Computed values

| Crystal | Symmetry | Case | Functional | Remark | Result | experimental value |
|---|---|---|---|---|---|---|
| In4P2AsSb | P3m1 | -1% biaxial strain in the (0001) plane | vdW-DF2 | - | E(ε) − E(0) 1.806 meV per atom; ⟨σ_∥⟩ (tension positive) -0.895 GPa | - |
| CaCdCu4O6 | Pmm2 | -1.5% biaxial strain in the (100) plane | HSE06 hybrid DFT | - | calculated band gap E_g 0.00 eV | - |
| LuSc3In4 | I4/mmm | - | optB88-vdW | doubtful: it includes the strain energy of another functional's geometry | E_f -0.43 eV atom⁻¹ | - |
| VFe4AlSn2 | R-3m | - | r2SCAN meta-GGA | - | atomic volume 12.9 A^3/atom | - |
| TaNiGa | P-6m2 | - | DFT (PBEsol) | - | lowest ω_opt(Γ) (< 0 if imaginary) 104.0 1/cm | - |
| cubic HgTe | F-43m | -3% biaxial strain in the (001) plane | DFT (PBEsol) | without LO-TO splitting | highest-frequency Γ mode without LO–TO splitting 121 1/cm | HgTe (zinc blende, F-43m): highest zone-centre phonon 116 cm⁻¹ (film, 1.5 K, resonant Raman scattering) |
| Ba2LuPO6 | Fm-3m | - | BEEF-vdW | - | lowest ω_opt(Γ) (< 0 if imaginary) 135.3 1/cm | - |
| Cd2SnSiN4 | I-4 | on the lattice of Zn2SnSiN4 | HSE06 hybrid DFT | - | calculated band gap E_g 2.25 eV | - |
| W8NbMo | P-1 | - | PET-OMat-S (machine-learned potential) | - | transverse wave speed c_T in a polycrystalline solid 2.700 km s⁻¹; Debye temperature Θ_D from the average sound velocity 354.4 K | - |
| NaLiHgSiSe4 | I-4 | - | r2SCAN meta-GGA | - | electron effective mass m* 0.19 m_0 | - |
| TaMoW6 | P4/mmm | - | MACE-MPA-0 (machine-learned potential) | - | E_f -0.05 eV atom⁻¹ | - |
| BaSnF6 | Fm-3m | - | PET-MAD-S 1.6 (machine-learned potential) | - | atomic volume 24.0 A^3/atom | - |